Calculated properties

formula & symmetry & case & theory & remark & result & lab value \\
\hline
Al1 Sb2 Tl1 & I$\bar{4}$2d & - & DFT-LDA & without LO-TO splitting & highest zone-center phonon frequency 312 cm-1 & - \\
Ca2 Mg1 N1 Sn1 & P4/mmm & - & GGA-PBEsol & - & Drude plasma energy (mean over directions) 3.292 eV; Drude plasma energy (in the basal plane) 2.153 eV; Drude plasma energy (along c) 4.821 eV; resistivity times mean free path, ρλ (mean over directions) 24.26 10⁻¹⁶ Ω m²; resistivity times mean free path, ρλ (in the basal plane) 42.05 10⁻¹⁶ Ω m²; resistivity times mean free path, ρλ (along c) 13.14 10⁻¹⁶ Ω m² & - \\
ordered Cs$_{0.5}$Rb$_{0.5}$ZnP & P$\bar{3}$m1 & - & GGA-PBEsol & - & elastic Debye temperature 276.5 K & - \\
Ge2 Pb1 Si8 Sn1 & P1 & +1.2% (010) biaxial strain & DFT-LDA & - & volume 22.4 Å³/atom & - \\
Nb1 Ni4 V3 & I4/mmm & - & GGA-PBEsol & - & bulk modulus 220 GPa & - \\
cristobalite-type GeO$_2$ & P4$_1$2$_1$2 & - & PBE0 & - & theoretical band gap 6.20 eV & GeO2 (rutile, P42/mnm): band gap = 4.68 eV (10 K, optical absorption) \\
MgPtH4 & Immm & - & SevenNet-0 (machine-learned potential) & doubtful: it relaxed to a cell whose proportions differ from the given one's by over 8% & lowest optical phonon at the zone centre (negative if imaginary) 139.9 cm⁻¹ & - \\
In4AlPAs4 & Imm2 & +2% uniaxial strain along [100] & r²SCAN+D4 & - & theoretical band gap 0.64 eV & - \\
Ag1 Bi1 F4 & I4$_1$/amd & +1.6% (001) biaxial strain & r²SCAN+SOC & - & energy relative to the unstrained cell 2.812 meV/atom; mean in-plane stress, positive in tension 1.842 GPa & - \\
AuGaTe2 & I-42d & - & SOGGA11 & without LO-TO splitting & highest zone-center phonon frequency 193 cm-1 & - \\
tetragonal PbTiO3 & P4mm & +1% biaxial strain in the (110) plane & PET-MAD-S 1.6+D3(BJ) (machine-learned potential) & doubtful: it relaxed to a cell whose proportions differ from the given one's by over 8% & volume 12.8 Å³/atom & unstrained PbTiO3 (P4mm): volume = 12.63 Å³/atom (diffraction) \\
La3InO & P4/mmm & - & WC & - & density of states within about 0.2 eV of the Fermi level 0.883 states/eV per atom & - \\
Pt4 Ti3 & I4/mmm & ε_[100] = +0.8%, uniaxial & BEEF-vdW & - & density of states within about 0.2 eV of the Fermi level 0.861 states/eV per atom; energy relative to the unstrained cell 0.164 meV/atom; uniaxial stress, positive in tension 0.460 GPa & - \\
Au1 B2 Zr2 & Cmmm & lattice parameters set to Ti$_2$AuB$_2$ values & GGA-PBEsol & - & phonon-limited resistivity at 300 K 14.0 μΩ cm & - \\
In6 O12 W1 & R$\bar{3}$ & -1.5% (0001) biaxial strain & GGA-PBEsol & - & theoretical smallest direct gap 2.148 eV & - \\
Au1 K1 Se2 & P4/mbm & - & r²SCAN & - & lattice constant a 7.776 Å; lattice constant c 3.694 Å; density 5.858 g/cm³; mean distance to the nearest neighbour 2.740 Å & a = 7.699, c = 3.665 Å (diffraction) \\
Au2 Pt1 & I4/mmm & - & GGA-PBEsol & - & resistivity from phonons at 300 K (in the basal plane) 3.191 μΩ cm; resistivity from phonons at 300 K (along c) 3.364 μΩ cm; electron-phonon coupling constant λ 0.163; electrons' mean free path at 300 K 29.73 nm & - \\
Ag3 Bi2 K3 & R$\bar{3}$m & - & MACE-MPA-0 (machine-learned potential) & - & lowest optical phonon at the zone centre (negative if imaginary) 48.05 cm⁻¹ & - \\
AsSeCl & P21/m & - & AFQMC & - & cohesive energy 2.712 eV/atom & - \\
Bi2 Ge1 Se4 & R$\bar{3}$m & P = 0.5 GPa & GFN1-xTB (tight binding) & - & volume 23.7 Å³/atom & - \\
Al2 La1 Zn2 & I4/mmm & - & GGA-PBEsol & - & density of states within about 0.2 eV of the Fermi level 0.301 states/eV per atom & - \\
Nb1 Sn1 Ta1 & I4mm & - & GGA-PBEsol & - & density of states within about 0.2 eV of the Fermi level 0.477 states/eV per atom; mean Fermi velocity 4.643 10⁵ m/s; shear modulus (Hill average) 88.42 GPa; Young's modulus (Hill average) 226.5 GPa; elastic constant C11 256.9 GPa; elastic constant C12 139.2 GPa & - \\
La2 O2 Te1 & P$\bar{3}$m1 & - & GGA-PBEsol & - & lowest optical phonon at the zone centre (negative if imaginary) 101.3 cm⁻¹ & - \\
C5 Hf1 Nb2 Si2 & P3m1 & - & DFT-LDA & doubtful: it includes the strain energy of another functional's geometry & formation energy 0.03 eV/atom & - \\